Computed values

BeGa2GeN4 (Pmn21) / r2SCAN / average volume per atom 10.3 Å3/atom
YCrWO6 (P312) / r2SCAN / average volume per atom 12.1 Å3/atom
GeV(BO3)2 (R-3) / r²SCAN+U / average volume per atom 9.0 Å3/atom
CoNiBe2 (I4/mmm) / r2SCAN / average volume per atom 8.5 Å3/atom
Sr2MgH2O2 (I4/mmm) / HSE06 / average volume per atom 14.7 Å3/atom
Al4GeAs2Se (P-42m) / r2SCAN / average volume per atom 23.3 Å3/atom
K2BaHgSb2 (Pmc21) / r²SCAN+rVV10 / average volume per atom 35.0 Å3/atom
RbPd2Te3 (R-3m) / r²SCAN+rVV10 / average volume per atom 30.5 Å3/atom
PtTe (R-3m) / r2SCAN / average volume per atom 23.8 Å3/atom [observed: volume = 22.65 Å³/atom (diffraction)]
Ca6ZrO8 (Fm-3m) / r2SCAN / average volume per atom 14.5 Å3/atom
HgSbTeO6 (P312) / r²SCAN+rVV10 / average volume per atom 13.8 Å3/atom
IOCl (R-3) / HSE06+D3 / average volume per atom 25.5 Å3/atom
CsLa2ZnTe4I (I4/mcm) / r2SCAN / average volume per atom 35.9 Å3/atom
LiWOF4 (P4/n) / r²SCAN+U / average volume per atom 12.7 Å3/atom
HfW2N4 (Pbcn) / r2SCAN / average volume per atom 11.2 Å3/atom
LiWRuRh (F-43m) / HSE06 / average volume per atom 13.3 Å3/atom
W3Si4O8S6 (P-62m) / r²SCAN+rVV10 / average volume per atom 15.9 Å3/atom
BaNiO3 (P63cm) / r2SCAN / average volume per atom 13.2 Å3/atom [observed: BaNiO3 (P63mc): volume = 13.20 Å³/atom (diffraction)]
IrVO4 (I41md) / r²SCAN+U / average volume per atom 10.3 Å3/atom
TaW3O9F3 (R32) / r2SCAN / average volume per atom 14.4 Å3/atom
CuZnS2 (R3m) / r2SCAN / average volume per atom 18.2 Å3/atom
La2MnTiO6 (P21/c) / r²SCAN+U / average volume per atom 12.8 Å3/atom
Sr5CaAs4 (Fdd2) / r²SCAN+rVV10 / average volume per atom 31.1 Å3/atom
SiTeSe (P21/c) / optB86b-vdW / average volume per atom 30.2 Å3/atom